Calculated properties

We ran r²SCAN on B1 lutetium monosulfide (+0.75% biaxial strain in the (001) plane) and found that its DOS near E_F (about ±0.2 eV) is 0.409 states/eV per atom, its mean Fermi speed is 9.481 10⁵ m/s, its orientationally averaged unscreened plasma frequency is 7.292 eV, its in-plane Drude plasma frequency is 7.254 eV, its intraband plasma energy for polarisation parallel to the c axis is 7.366 eV and its direction-averaged ρλ is 9.492 10⁻¹⁶ Ω m².

When Cr3Si-type Nb3Sb is calculated with r²SCAN, the average volume per atom is 18.4 Å³ per atom. When it is measured, the volume is 18.19 Å³/atom (diffraction).

We ran PET-OMat-S (machine-learned potential) on Ag (silver) (Fm-3m) (-3% biaxial strain in the (001) plane) and found that its average volume per atom is 17.6 Å³ per atom. In experiments on unstrained Ag (Fm-3m), the volume is 17.05 Å³/atom (293 K, diffraction).

We ran PBE+D3 on AlAs4Ga2In (P-4m2) (on the lattice of InGa2AlP4) and found that its reciprocal of the direction-averaged inverse hole effective mass is 0.153 m0.